Computed values

compound & symmetry & system & experiment & theory & remark & calculated energy band gap [eV] \\
\hline
ScAl5N6 & P-4m2, #115 & - & - & r2SCAN50 & - & 6.8 \\
KAgF2 & P63/mmc, #194 & +3% biaxial strain in (11-20), no Poisson relaxation & - & HSE06 & - & 3.6 \\
BaSrCa4P4 & C2/m, #12 & - & - & PBE0 & - & 2.9 \\
Sc2InAlN4 & R-3m & -0.75% biaxial strain in the (0001) plane & - & HSE06 & - & 2.5 \\
1T-HfTe2 & P-3m1 & at 1.5 GPa & - & r2SCAN+D3(BJ) & - & 0.0 \\
RbLi2BiBr3Cl3 & P1, #1 & -1% isotropic strain within the (100) plane & - & GW (G₀W₀@r2SCAN) & - & 5.7 \\
Mg2ZnO3 & Immm, #71 & [010]–[100] shear strain: +1.2% & - & HSE06 & - & 4.7 \\
In2Al3PAs4 & I-4m2, #119 & - & - & CAM-B3LYP & - & 4.3 \\
MgYCuAsP & Cm & - & - & PBEsol & - & 0.0 \\
SrCaPb2TeSeS2 & Pm, #6 & - & - & HSEsol & - & 2.1 \\
SrBePH & P3m1, #156 & - & - & r2SCAN0 & - & 3.0 \\
CaTa2O6 & C2/m, #12 & - & CaTa2O6 (phase not stated): band gap 4.0 eV & r²SCAN & - & 4.8 \\
AlSb3Nb4O16 & P1, #1 & - & - & r2SCAN+D3(BJ) & - & 2.3 \\
PtNO2F6 & Cmmm, #65 & under an applied pressure of 2 GPa & - & HSE06+D3(BJ) & doubtful & 1.4 \\
AgMgCuS2 & Pccm, #49 & under an applied pressure of 1.5 GPa & - & GLLB-SC & - & 3.1 \\
FeSi & Pm-3m & - & FeSi (B20 cubic chiral, P213): band gap 0.06 eV (single crystal, electrical resistivity) & LAK & - & 0.0 \\